Simulation summary

formula  symmetry  case  measured  theory  remark  result
GeTe  Pnma  -  -  r2SCAN meta-GGA  doubtful: it includes the strain energy of another functional's geometry  energy relative to the R3m phase 23.45 meV/atom
ZnGeN2  R3m  +1.6% biaxial strain in the (0001) plane  unstrained ZnGeN2 (Pna21): volume = 11.40 Å³/atom (diffraction)  GGA-PBE  -  cell volume per atom 12.4 A^3/atom
trigonal vanadium manganese aluminum carbide (VMnAlC)  P-3m1, #164  ordered P3m1 structure with 0% unlike-atom pairs  -  GGA-PBEsol  -  D(E) averaged from about 0.4 eV below to about 0.4 eV above EF 0.560 states/eV per atom; spin polarization around the Fermi energy -9.07 %; max. atomic spin moment ms 2.261 μB
lonsdaleite silicon  -  -  Si (phase not stated): smallest direct gap = 3.4 eV (4.2 K, at the Γ point)  HSE06 hybrid DFT  -  calculated lowest direct bandgap 1.726 eV
trigonal tantalum tungsten chromium carbide (TaWCrC)  P-3m1, #164  -  -  GGA-PBE  -  D(E) averaged from about 0.2 eV below to about 0.2 eV above EF 0.793 states/eV per atom
tetragonal barium strontium niobium oxide (BaSrNb2O6)  P4/mmm, #123  -  -  WC  doubtful: it includes the strain energy of another functional's geometry  formation energy from the elements -3.08 eV/atom
monoclinic tantalum iridium oxide (TaIrO4)  P21/c, #14  -  -  GGA-PBEsol  -  cell volume per atom 10.1 A^3/atom
wurtzite lithium chloride  -  -  -  PBE+D3  -  minimum optical phonon frequency ω_min at the Γ point (imaginary modes negative) 71.57 1/cm
rhombohedral CSi9  R3m, #160  -  -  GFN1-xTB (tight binding)  -  cell volume per atom 19.8 A^3/atom
triclinic LaMnCuIr2As12  P-1, #2  -  -  GGA-PBE  -  D(E) averaged from about 0.4 eV below to about 0.4 eV above EF 0.455 states/eV per atom
monoclinic Co2AgCu3 intermetallic  Pm, #6  -  -  GGA-PBEsol  -  D(E) averaged from about 0.2 eV below to about 0.2 eV above EF 0.814 states/eV per atom; spin polarization around the Fermi energy -58.68 %; max. atomic spin moment ms 1.606 μB
trigonal ScVS2Se2  P3m1, #156  -  -  DFT-LDA  doubtful: it includes the strain energy of another functional's geometry  formation energy from the elements -1.06 eV/atom
rhombohedral yttrium strontium titanium oxide (Y2SrTiO6)  R32, #155  -  -  GGA-PBEsol  -  unit-cell parameter a 5.812 Å; lattice parameter c 14.91 Å; ρ 4.672 g cm⁻³; mean nearest-neighbour (NN) spacing 2.023 Å; smallest first-neighbour distance of yttrium 2.132 Å; longest Y–neighbour distance in the first coordination sphere 2.391 Å
wurtzite aluminium phosphide  P63mc, #186  -  -  r2SCAN+D3(BJ)-ATM  -  cell volume per atom 20.4 A^3/atom
tetragonal Fe2Co3 intermetallic  I4/mmm, #139  -  -  PET-OMat-S (machine-learned potential)  -  formation energy from the elements -0.03 eV/atom
orthorhombic tin silicide (SnSi5)  Imm2, #44  (001) biaxial strain, ε = -1%  -  GGA-PBEsol  -  cell volume per atom 21.8 A^3/atom
antiperovskite Na3OCl  -  (111) biaxial strain, ε = -2%  -  GGA-PBEsol  -  static k value 14.6
orthorhombic TiSi3O8  Cmmm, #65  -  -  GGA-PBEsol  -  ρ 4.246 g cm⁻³; mean nearest-neighbour (NN) spacing 1.792 Å; unit-cell parameter a 6.028 Å; unit cell dimension b 6.123 Å; lattice parameter c 5.512 Å; mean distance between the titanium site and the 6 closest atoms 1.920 Å
LiV2O4 spinel  -  +1.5% biaxial (001) strain at constant perpendicular cell length  -  r2SCAN meta-GGA  -  mean nearest-neighbour (NN) spacing 1.965 Å; smallest first-neighbour distance of lithium 1.961 Å; longest Li–neighbour distance in the first coordination sphere 1.961 Å
monoclinic hafnium zirconium titanium oxide (Hf2ZrTiO8)  Pm, #6  uniaxially strained by -1.6% along [010]  -  PET-MAD-S 1.6 (machine-learned potential)  -  cell volume per atom 11.2 A^3/atom
trigonal magnesium zinc oxide (MgZnO2)  P3m1, #156  -  -  BLYP  -  elastic stiffness constant C33 176.8 GPa; elastic stiffness constant C44 45.56 GPa; polycrystalline Poisson's ratio ν (Hill average) 0.317; aggregate compressional wave velocity VP 6.678 km s⁻¹; transverse acoustic velocity vT in polycrystalline form 3.460 km s⁻¹; θD^el 496.4 K
monoclinic K2O6IBr  Cm, #8  -  -  MACE-MPA-0 (machine-learned potential)  without LO-TO splitting  top zone-centre optical mode 783 1/cm
CuAu-ordered Ga2AsP  P-4m2  -  -  r2SCAN+D3(BJ)  -  direction-averaged hole mass mh (harmonic mean) 0.180 m_e
rhombohedral cesium platinum sulfide (CsPt2S3)  R-3m, #166  -  -  AM05  doubtful: it includes the strain energy of another functional's geometry  formation energy from the elements -0.68 eV/atom
Mo2SeTe3  -  2D form, uniaxial strain εxx = -0.5%, x ∥ shortest lattice vector  -  Stillinger-Weber (force field)  -  energy relative to the unstrained structure 0.232 meV/atom; uniaxial stress (tension positive) -0.420 N/m
WS3  Imma  -  -  PET-OMAD-S (machine-learned potential)  -  cell volume per atom 18.8 A^3/atom
Bi2Te3  -  sheet  -  PET-OMat-S+D3(BJ) (machine-learned potential)  -  minimum optical phonon frequency ω_min at the Γ point (imaginary modes negative) 36.28 1/cm
cubic TlFeGeO4  P213, #198  -  -  r2SCAN meta-GGA  -  max. atomic spin moment ms 4.040 μB
monoclinic CuIn4 intermetallic  C2/m, #12  -  -  PET-MAD-S 1.6 (machine-learned potential)  doubtful: it relaxed to a cell whose proportions differ from the given one's by over 8%  bulk modulus B0 47 GPa
rhombohedral In2SeS  R3m, #160  -  -  GW (G0W0@PBE)  -  calculated lowest direct bandgap 1.142 eV
GeSi2N4  Cc  -  -  GGA-PBE  -  smallest first-neighbour distance of germanium 1.834 Å; longest Ge–neighbour distance in the first coordination sphere 1.862 Å
tetragonal Y3Ge6N11  P4bm, #100  (001) biaxial strain, ε = +1.5%  -  GGA-PBEsol  -  energy relative to the unstrained structure 3.521 meV/atom; average in-plane stress (tensile positive) 3.089 GPa